Calculated properties

PBEsol+D3(BJ) predicts that the S_N defect (site 1 of 2) in AlGa5N2P4 (Cm) (1 in 6) has a theoretical largest eigenvalue gap in the neighborhood of the Fermi level of 0.468 eV and a theoretical E_gap (HOMO-LUMO) of 0.000 eV.
HSE06 gives CrMg5Si6O18 (P-1) (middle pair) a theoretical largest eigenvalue gap in the neighborhood of the Fermi level of 3.687 eV, a theoretical E_gap (HOMO-LUMO) of 3.687 eV, a net magnetic moment of the simulation cell (spin only) of 8 Bohr magnetons and a highest spin magnetic moment among all atomic sites of 3.321 Bohr magnetons.
MS1 predicts that TaLaCa2N4 (Pmn21) has a theoretical largest eigenvalue gap in the neighborhood of the Fermi level of 2.532 eV and a theoretical E_gap (HOMO-LUMO) of 2.532 eV.
HSE06 gives Ga substituting for Sc (site 2 of 2) in Sc2AlN3 (Pmmn) (1 in 16) a theoretical largest eigenvalue gap in the neighborhood of the Fermi level of 1.589 eV and a theoretical E_gap (HOMO-LUMO) of 1.589 eV.
M05 predicts that the As_Te defect in Al2Cu2S3Te (C2) (1 in 4) has a theoretical largest eigenvalue gap in the neighborhood of the Fermi level of 1.691 eV, a theoretical E_gap (HOMO-LUMO) of 1.475 eV, a net magnetic moment of the simulation cell (spin only) of 1 Bohr magnetons and a highest spin magnetic moment among all atomic sites of 0.220 Bohr magnetons.
As measured, GeS0.25Se0.75 (alloy, Pnma) has a band gap of 1.27 eV (nanostructure, diffuse reflectance). HSE06 gives the S_Se^× defect (site 2 of 3) in Ge4SSe3 (P21/m) (32-atom cell) a theoretical largest eigenvalue gap in the neighborhood of the Fermi level of 1.480 eV and a theoretical E_gap (HOMO-LUMO) of 1.480 eV.
Measurements on undoped Cu2O2Sr (I41/amd) find a band gap of 3.3 eV (298 K). DD-RSH-CAM predicts that Cu-site B in Cu2O2Sr (I4_1/amd, tetragonal) (12.5% B doping) has a theoretical largest eigenvalue gap in the neighborhood of the Fermi level of 2.914 eV and a theoretical E_gap (HOMO-LUMO) of 2.914 eV.
r²SCAN gives Ca2Cs2PAs (P4mm) a theoretical largest eigenvalue gap in the neighborhood of the Fermi level of 1.944 eV and a theoretical E_gap (HOMO-LUMO) of 1.944 eV.
HSE06 predicts that the Al_In defect in SnGa2In2O8 (P-1) (1 in 4) has a theoretical largest eigenvalue gap in the neighborhood of the Fermi level of 3.379 eV and a theoretical E_gap (HOMO-LUMO) of 3.379 eV.
HSE06 gives BiInRbH (R3m) a theoretical largest eigenvalue gap in the neighborhood of the Fermi level of 0.430 eV and a theoretical E_gap (HOMO-LUMO) of 0.430 eV.
r2SCAN-L gives CdCu2SiS2Se2 (C2) a theoretical largest eigenvalue gap in the neighborhood of the Fermi level of 0.904 eV and a theoretical E_gap (HOMO-LUMO) of 0.904 eV.
HSE06 predicts that BaAu2SnS4 (C2221) has a theoretical largest eigenvalue gap in the neighborhood of the Fermi level of 1.658 eV and a theoretical E_gap (HOMO-LUMO) of 1.658 eV.
r²SCAN gives the Al_Mo defect (site 3 of 3) in a sheet of Mo3W2S2Se8 (1 in 6) a theoretical largest eigenvalue gap in the neighborhood of the Fermi level of 0.566 eV and a theoretical E_gap (HOMO-LUMO) of 0.051 eV.
In experiments on undoped WBa2O5 (Pnma), the band gap is 3.9 eV (powder, UV-vis diffuse reflectance). PBEsol gives the Ti_W defect in WBa2O5 (Pnma) (1 in 4) a theoretical largest eigenvalue gap in the neighborhood of the Fermi level of 2.222 eV and a theoretical E_gap (HOMO-LUMO) of 0.330 eV.
B3PW91 predicts that the V_In^× defect (site 1 of 3) in Ga5In3P7As (Pmm2) (32-atom cell) (remark: doubtful: the moment doesn't fit the electron count, so bands are partly filled on this k-mesh) has a theoretical largest eigenvalue gap in the neighborhood of the Fermi level of 0.772 eV, a theoretical E_gap (HOMO-LUMO) of 0.000 eV, a net magnetic moment of the simulation cell (spin only) of 0.749 Bohr magnetons and a highest spin magnetic moment among all atomic sites of 0.065 Bohr magnetons.
HSE06 gives the S_O defect (site 5 of 5) in H2CuSeO5 (P-1) (1 in 20) (remark: doubtful) a theoretical largest eigenvalue gap in the neighborhood of the Fermi level of 3.089 eV.